Simulation summary

At the hybrid DFT (HSE06) level, orthorhombic Cu2ZnGeS4 shows a calculated min. direct gap of 1.83 eV, a calculated band-gap energy (incl. SOC) of 1.83 eV, a theoretical density of 4.31 g/cm^3 and a formation energy ΔEcp relative to the most competing phases of -14 meV atom⁻¹. Experiment gives Cu2ZnGeS4 (Pmn21) a smallest direct gap of 2.38 eV (300 K, electrolyte electroreflectance), a band gap of 2.2 eV (orthorhombic) and a density of 4.34 g/cm³ (orthorhombic, experimental density).